DFT results

formula & space group & theory & bulk modulus [GPa] & lab value \\
\hline
NaCoPtO$_{4}$ & P4$_{1}$22, tetragonal & r²SCAN & 156 & - \\
Pd$_{2}$Ga$_{2}$O$_{7}$ & C2/m, monoclinic & r²SCAN & 73 & - \\
Ca$_{2}$SnO$_{4}$ & Pmc2$_{1}$, orthorhombic & r²SCAN & 128 & Ca2SnO4 (orthorhombic Pb2PtO4-type, Pbam): bulk modulus = 125 GPa (300 K, high-pressure synchrotron powder XRD) \\
Lu$_{5}$Zr$_{2}$TiN$_{8}$ & R-3m, rhombohedral & r²SCAN & 217 & - \\
KAg$_{3}$Sn$_{4}$Si$_{6}$As$_{12}$ & R3m, rhombohedral & r2SCAN+rVV10 & 48 & - \\
In$_{4}$Ga$_{3}$N$_{7}$ & P3$_{1}$, trigonal & r²SCAN & 160 & - \\
CuAgP$_{4}$ & P2$_{1}$, monoclinic & r²SCAN & 82 & - \\
Bi$_{5}$V$_{3}$O$_{15}$ & P1, triclinic & r2SCAN+U & 58 & - \\
Cu$_{5}$Ta$_{3}$O$_{10}$ & C2/m, monoclinic & r2SCAN+U & 83 & - \\
Y$_{3}$Re$_{7}$In$_{2}$ & R-3m, rhombohedral & r²SCAN & 194 & - \\
KAsS$_{2}$ & C2/c, monoclinic & r2SCAN+rVV10 & 15 & - \\
P4S6 & P21/c & r2SCAN+rVV10 & 12 & - \\
YThB$_{5}$ & P2$_{1}$/c, monoclinic & r²SCAN & 141 & - \\
NaSbTe2 & R-3m & r2SCAN+rVV10 & 34 & - \\
BeB$_{2}$CN$_{4}$ & Pmn2$_{1}$, orthorhombic & r²SCAN & 360 & - \\
alpha-VO(SO$_{4}$) & P4/n, tetragonal & r2SCAN+U & 50 & - \\